Computed values

1. Ge1 Sc4 Te7 (space group P3̄m1, trigonal), +1.6% equibiaxial strain in (0001): vdW-DF-cx conduction-band effective mass 0.70 m0
2. zinc-blende cadmium(II) telluride: PBEsol ρ 5.883 g/cm^3, mean nearest-neighbour (NN) spacing 2.802 Å, lattice constant a 6.471 Å, mean Cd-site bond distance (CN = 4) 2.802 Å; vs experiment: density 5.855 g/cm³, a = 6.481 Å (zincblende, 300 K)
3. GeS (space group R3m), -1.5% biaxial strain in the (0001) plane: LDA lattice strain perpendicular to the (0001) planes 1.644 %
4. Hg1 Se1 Sn1 Te1, nanosheet, uniaxially strained in-plane by +0.75%, normal to a shortest lattice vector: PBE (remark: doubtful: the k-mesh, or the interpolation on it, may be too coarse) density of states within about 0.2 eV of the Fermi energy 0.369 states/eV per atom
5. cubic perovskite PbSnO3 (space group Pm-3m), -2% uniaxial strain along [001]: PBEsol volume per atom 13 Å^3/atom; vs experiment: unstrained PbSnO3 (Fd-3m): volume 15.39 Å³/atom (diffraction)
6. Cd2 Co1 Ga3 Ho1 (space group P4̄m2, tetragonal), -3% equibiaxial strain in (001): PBE density of states within about 0.2 eV of the Fermi energy 0.902 states/eV per atom, spin polarization near EF -40.83 %, largest local spin magnetic moment μ_spin 3.625 μ_B, E_strained − E_unstrained 26.74 meV atom⁻¹, mean in-plane stress (negative in compression) -3.896 GPa
7. InGa4As5 (space group Imm2), +1% biaxial strain in the (001) plane: GFN1-xTB (tight binding) E_strained − E_unstrained 1.178 meV atom⁻¹, mean in-plane stress (negative in compression) 0.772 GPa
8. Mn1 Zn3 (space group Pm3̄m, cubic): r²SCAN (remark: not the ground state; doubtful) volume per atom 14 Å^3/atom; vs experiment: volume 14.38 Å³/atom (diffraction)
9. CaCdO2 (space group P4/mmm), +2.4% biaxial strain in the (001) plane: PET-OMAD-S (machine-learned potential) (remark: without LO-TO splitting) ω_max(Γ) 416 cm-1
10. Li2 Nb1 O6 Ta1 (space group R3, rhombohedral), ordered, space group R3, 77% unlike pairs: PBEsol ρ 5.968 g/cm^3, mean nearest-neighbour (NN) spacing 1.946 Å, lattice constant a 5.141 Å, c 27.99 Å
11. Ag2 Br1 Cl1 (space group P4/mmm, tetragonal): WC volume per atom 20 Å^3/atom
12. Ge2 Se1 Te1 (space group Cm, monoclinic), under uniaxial strain of +1.5% in the [010] direction: PBEsol volume per atom 24 Å^3/atom
13. alpha-cristobalite silicon(IV) oxide (space group P4₃2₁2, tetragonal), at 5 GPa: non-SCC DFTB (tight binding) volume per atom 11 Å^3/atom; vs experiment: SiO2 (P41212) at ambient pressure: volume 14.27 Å³/atom (296 K, diffraction)
14. SnSi4C5 (space group R3m): PET-OMAD-S+D3(BJ) (machine-learned potential) single-crystal elastic constant C44 116.9 GPa
15. F11 La1 V2 (space group I4/mcm, tetragonal): PBE+U largest local spin magnetic moment μ_spin 0.990 μ_B
16. face-centered cubic titanium: r²SCAN volume per atom 17 Å^3/atom; vs experiment: Ti (P63/mmc): volume 17.64 Å³/atom (diffraction)
17. Hf1 O6 Pb2 Zr1 (space group P4mm, tetragonal): PBE volume per atom 15 Å^3/atom
18. ZrSiCSn (space group Pmm2): PBE formation energy per atom 0.3 eV/atom
19. Ge1 S1 Se1 (space group P3m1, trigonal), -2.4% equibiaxial strain in (0001): PBE+D3(BJ) (remark: without LO-TO splitting) ω_max(Γ) 367 cm-1
20. zinc-blende aluminium antimonide: PBE+SOC formation energy per atom -0.2 eV/atom; vs experiment: formation enthalpy -50.4 kJ/mol (zincblende, 298.15 K)
21. bcc indium metal, relaxed from I4/mmm: PET-MAD-S 1.6 (machine-learned potential) single-crystal elastic constant C11 28.27 GPa, single-crystal elastic constant C12 37.73 GPa, single-crystal elastic constant C44 3.82 GPa, E − E_bcc 0.00 meV atom⁻¹
22. In1 Sb3 Te6 (space group R3m, rhombohedral): PBE+D3(BJ) volume per atom 31 Å^3/atom
23. Co4B3 (space group C2/c), +3% biaxial strain in the (100) plane, other dimensions held: PBE density of states within about 0.4 eV of the Fermi energy 0.976 states/eV per atom, spin polarization near EF -29.65 %, largest local spin magnetic moment μ_spin 0.422 μ_B, E_strained − E_unstrained 23.74 meV atom⁻¹, mean in-plane stress (negative in compression) 14.05 GPa
24. N8 Si3 Zr3 (space group R3, rhombohedral), +1.2% equibiaxial strain in (0001): r²SCAN volume per atom 12 Å^3/atom